DFT results

crystal, space group, system, theory, remark, formation enthalpy [eV/atom], observed
Ba₂CuTeO₆, "C2/m, monoclinic", -, r2SCAN+D4, -, -2.05, -
otavite (CdCO3), R-3c, -, "PET-MAD (a learned potential that was trained on r2SCAN), at its own relaxed structure and not DFT's", -, -1.51, "formation enthalpy -751 kJ/mol, or -1.56 eV/atom (298 K)"
cesium sodium bismuth chloride, "Fm3̄m, cubic", -, vdW-DF2, -, -1.89, -
PbF2, Fm-3m, -, BLYP, -, -2.49, "formation enthalpy -161.6 kcal/mol (β, 298 K)"
lutetium cobalt boride LuCo₃B₂, "P6/mmm, hexagonal", -, r2SCANh, -, -0.35, -
C14 ZrAl2, P63/mmc, -, hybrid DFT (HSE06), -, -0.62, "formation enthalpy -147 kJ/mol (give or take 0.024, at 298 K, from a review of thermodynamic studies)"
perovskite MgNi₃C, -, -, r2SCAN0, -, 0.00, -
KSb₅S₈, "Pc, monoclinic", -, RPBE, it relaxed far from the starting structure, -0.39, -
hafnium tin carbide MAX phase, -, -, LAK, -, -0.68, -
CoTiO3, R-3, -, r2SCANh, -, -2.61, "formation enthalpy -1208 kJ/mol, or -2.503 eV/atom (298 K, Kubaschewski's thermochemical tables)"
Heusler Pd₂ZrAl, "Fm3̄m, cubic", based on the r2SCAN crystal structure, RPA, from hcp Zr, -0.83, -
yttrium nickel germanide YNiGe₃, "Cmmm, orthorhombic", -, hybrid DFT (HSE06), -, -0.64, -
samarium bismuth tungsten oxide SmBiW₂O₉, "Pnma, orthorhombic", -, hybrid DFT (HSE06), -, -2.31, -
B11 TiAu, P4/nmm, -, "BEEF-vdW, with its ensemble's spread", -, -0.38, -
niningerite (magnesium sulphide), -, -, vdW-DF-cx, -, -1.56, formation enthalpy -346 kJ/mol (298.15 K)
phenacite (beryllium silicate), -, based on the r2SCAN crystal structure, RPA, -, -3.08, formation enthalpy -2145 kJ/mol (trigonal)
manganese silicide Mn₁₅Si₂₆, "I4̄2d, tetragonal", -, vdW-DF-cx, -, -0.49, -
galena (lead(II) sulfide), -, -, r2SCAN-L, -, -0.69, formation enthalpy -100.4 kJ/mol (298 K)
B2 YAg, -, -, DFT-PBE, -, -0.35, formation enthalpy -0.278 eV/atom
tungsten tetraboride, "P6₃/mmc, hexagonal", -, optB86b-vdW, -, -0.24, -
TlCuSe2, I-42d, -, rVV10, -, -0.18, "formation enthalpy -97.2 kJ/mol (298 K, EMF)"
cesium mercury selenide Cs₂HgSe₂, "Pbam, orthorhombic", -, DFT-PBEsol, -, -0.87, -
CuSe₃Br, "Pmna, orthorhombic", -, r2SCANh, -, -0.22, -
n = 2 Ruddlesden–Popper Sr₃Ti₂O₇, -, -, PBE+D3, -, -3.19, -